CaMo5O8 in P21/c; r2SCAN; mass per unit volume 6.70 g/cm³; decomposition energy (negative if stable) -53 meV/atom; cohesive energy (E_coh) 5.92 eV per atom
NbMoS4 in P-6m2, #187; r2SCAN, from the optical spectrum; Drude plasma energy ħω_p 2.28 eV
hübnerite (MnWO4), temperature: 300; HSE06 (remark: without scattering by spins); BTE-calculated κ_latt in the direction of easiest heat flow at 300 K (DFT-HSE06) 6.42 W m⁻¹ K⁻¹; κ_L,avg (300 K, isotopically pure, BTE, HSE06) 4.42 W m⁻¹ K⁻¹; HSE06 lattice thermal conductivity in the a direction at 300 K from the phonon BTE 4.11 W m⁻¹ K⁻¹; BTE-calculated LTC along the b axis at 300 K using HSE06 2.73 W m⁻¹ K⁻¹; lattice thermal cond. κ_latt ∥ c (T = 300 K, HSE06, Boltzmann eq.) 6.37 W m⁻¹ K⁻¹
BaIn2O4 in Pnma, #62; HSE06; calculated smallest direct gap 3.55 eV; vs lab value: BaIn2O4 (monoclinic, P21/c): band gap 2.8 eV (powder, diffuse reflectance)